Calculated properties

[GLLB-SC] CaZrSeO₆ (space group P312), (11-20) in-plane biaxial strain of +1.6%: average electron effective mass = 0.73 mₑ
[OFR2] intermetallic TaPt₆Sn (space group P4/mmm), (001) in-plane biaxial strain of -3%: N(E) within ~0.2 eV of E_F = 0.591 states/eV per atom, strain energy E_s = 33.43 meV per atom, mean in-plane stress σ_∥ (positive = tensile) = -11.85 GPa
[r2SCAN] Cu₃AsS₃Se (space group Cm): a = 7.571 angstrom, length of lattice vector b = 7.506 angstrom, c = 6.504 angstrom, crystallographic density D_x = 4.846 g/cc, average distance from each atom to its closest neighbor = 2.283 angstrom, lattice angle β of the conventional cell = 125.2 °
[HSE06] gamma-molybdenum monocarbide: N(E) within ~0.2 eV of E_F = 0.153 states/eV per atom, avg. Fermi velocity v_F = 6.433 10⁵ m/s
[PBEsol] In2Al2P3Sb (space group R3m): N(E) within ~0.2 eV of E_F = 0.097 states/eV per atom
[HSE12s] yttrium aluminum oxide YAl₃O₆ (space group R-3): computed smallest valence-to-conduction band gap at the same k-point = 7.411 eV, hole conductivity effective mass (directional harmonic mean) = 1.308 mₑ
[PBEsol] VPd2 (space group Immm), -1% biaxial strain in the (010) plane: mean atomic volume = 14 A^3/atom [expt.: unstrained VPd2 (Immm): volume = 14.18 Å³/atom (diffraction)]
[rSCAN] SnSiGe2 (space group Pmc21) (remark: doubtful: the gap is so narrow that the bands may be crossed or inverted): computed E_g = 0.1 eV
[PET-MAD-S 1.6 (machine-learned potential)] Pb₂CdS₂Se (space group C2/m): formation enthalpy = -0.7 eV atom⁻¹
[HSE06] indium gallium aluminum nitride InGa₂Al₄N₇ (space group R3m): computed E_g = 2.5 eV
[HSE06] TiPdNi2Ge2 (space group P4mm) (remark: without LO-TO splitting): highest Γ-point phonon frequency = 301 cm⁻¹
[vdW-DF2] hafnium ruthenium zinc germanide HfRu₄Zn₂Ge (space group P4/mmm): formation enthalpy = -0.2 eV atom⁻¹
[r2SCAN] vanadium cobalt nickel silicide V₄CoNi₃Si₄ (space group Pmm2), at p = 2 GPa: mean atomic volume = 13 A^3/atom
[HSE06] C14H14I6Sn (space group Cc), at 3 GPa: computed smallest valence-to-conduction band gap at the same k-point = 1.273 eV, hole conductivity effective mass (directional harmonic mean) = 0.794 mₑ
[r2SCAN] uranium iron boride UFe₃B₂ (space group P6/mmm), (0001) in-plane biaxial strain of +3%: strain along the (0001) plane normal = -1.713 %
[r2SCAN+rVV10] SnPt₂S₂Se₄ (space group P3m1): N(E) within ~0.2 eV of E_F = 0.095 states/eV per atom
[PBEsol] B19 VPt, uniaxial strain ε = +1.2% along [100]: avg. Fermi velocity v_F = 3.131 10⁵ m/s, strain energy E_s = 2.435 meV per atom, uniaxial stress (+ tensile, − compressive) = 4.584 GPa
[LDA] intermetallic CaCoSn (space group P4/nmm): N(E) within ~0.2 eV of E_F = 1.022 states/eV per atom, max. atomic spin moment m_s = 0.003 μ_B
[DSH] lead strontium scandium oxide PbSrSc₄O₈ (space group P-31m): computed E_g = 5.5 eV
[PET-MAD-S 1.6 (machine-learned potential)] calcium silver phosphide CaAg₄P₂ (space group Cmmm) (remark: without LO-TO splitting): highest Γ-point phonon frequency = 355 cm⁻¹
[HSE06+D3(BJ)] C₁₈H₈N₄O₂ (space group P2₁/c), at p = 1 GPa (remark: without LO-TO splitting): highest Γ-point phonon frequency = 3252 cm⁻¹
[HSE06] radium tin chloride RaSnCl₆ (space group R-3): computed E_g = 4.1 eV
[PET-MAD-S 1.6 (machine-learned potential)] TaWMoS6 (space group Cm) (remark: doubtful: it includes the strain energy of another functional's geometry): formation enthalpy = -1.1 eV atom⁻¹
[PBEsol+U] tetragonal potassium trifluoromanganate (space group I4/mcm), uniaxial strain ε = +3% along [001] (remark: not the ground state): magnetization M = 1.0 μB/atom
[r2SCAN] Cd3HgS4 (space group Pm-3m): computed E_g = 0.0 eV
[rev-vdW-DF2] sodium hydroselenide (space group P4/nmm): mean atomic volume = 21 A^3/atom
[CHGNet 0.3.0+D3(BJ) (machine-learned potential)] C₁₂H₈AgN₅O₃ (space group C2), at p = 3 GPa: mean atomic volume = 9 A^3/atom [expt.: C12H8AgN5O3 (C2) at ambient pressure: volume = 11.46 Å³/atom (293 K, diffraction)]
[PBEsol] gadolinium cobalt germanide GdCo₂Ge₂ (space group I4/mmm), shear strain of +4.5% between the [001] and [100] directions: magnetization M = 0.0 μB/atom
[MACE-MPA-0 (machine-learned potential)] Ca₃Al₃Sn₂TaO₁₄ (space group P321) (remark: without LO-TO splitting): highest Γ-point phonon frequency = 768 cm⁻¹
[PBEsol] intermetallic La₄Au₃Ag (space group Pmm2): lowest zone-center optical phonon frequency (negative if imaginary) = 17.14 cm⁻¹
[r2SCAN] diindium trioxide (space group Pbcn): average electron effective mass = 0.17 mₑ [expt.: In2O3 (Ia-3): electron mass = 0.3 m_e (crystalline)]
[TASK] Mg₄MnCd₃S₄Te₄ (space group Cm), uniaxial strain ε = +3% along [010]: magnetization M = 0.3 μB/atom